First-principles data

[HSE06] gadolinium yttrium oxide Gd5Y3O12 in No. 5: calculated least direct gap = 5.35 eV, calculated band gap with spin-orbit coupling = 5.30 eV
[r²SCAN+rVV10] Ca2BiO2(AsO4) in No. 36: energy of formation = -2.36 eV per atom
[r2SCAN] α-FeP4 in P21/c: volume = 14.4 Å³ per atom [experiment: FeP4 (C2221): volume 14.13 Å³/atom (diffraction)]
[r²SCAN0] olivine-type NaLuGeO4: volume = 13.2 Å³ per atom
[an independent-particle absorption spectrum (r²SCAN, shifted to HSE06's gap)] Sr2MgWO6 in I4/m, gap: own, wavelength: 532, thickness: 500: calculated height of the onset of absorption above the band gap = 0.24 eV, refractive index at 532 nm = 2.10, birefringence at 532 nm = 0.008
[HSE06] PtGeS in Pca21: energy of formation = -0.71 eV per atom
[r²SCAN+rVV10] Zr2ZnIn3 intermetallic in No. 65: net moment = 0.00 μB per atom
[r²SCAN+rVV10] anti-Th3P4-type La4Sb3: volume = 32.3 Å³ per atom [experiment: volume 32.08 Å³/atom (diffraction)]
[r2SCAN] niobium iron boride Nb2FeB2 in No. 127, (301)-oriented surface: surface energy = 3.30 J/m²
[r²SCAN+rVV10] Ba2In intermetallic in No. 62: volume = 43.0 Å³ per atom
[r2SCAN] copper palladium sulfide CuPdS2 in No. 14: volume = 16.6 Å³ per atom
[r2SCAN] CaMg8Al4 intermetallic in No. 139: energy of formation = -0.07 eV per atom
[r2SCAN] Dy3Al4 in Immm: width of the hyperbolic range of photon energy = 0.00 eV, chroma C* = 3, lightness L* = 75.2, redness a* = 1, yellowness b* = 2, least plasma energy over polarisations = 2.68 eV
[r²SCAN, from the optical spectrum] La4Cu3Bi8 intermetallic in No. 115: plasma energy of the free electrons = 4.22 eV
[r²SCAN+U] sodium copper iron oxide Na4Cu3FeO8 in No. 166: volume = 10.2 Å³ per atom
[Boltzmann equation in r²SCAN] TiGeO4 in Cmmm: share of the lattice thermal conductivity that is tunnelling between modes at 300 K by the Boltzmann equation in r2SCAN = 2.54 %, ratio of the best direction's lattice thermal conductivity to the worst's at 300 K by the Boltzmann equation in r2SCAN = 2.14, lattice thermal conductivity in its worst direction at 300 K by the Boltzmann equation in r2SCAN = 12.87 W/(m K), mean width of the phonons, as a share of their frequency, at 300 K by the Boltzmann equation in r2SCAN = 2.34 %, mean lattice thermal conductivity at 300 K by the Boltzmann equation in r2SCAN = 19.00 W/(m K)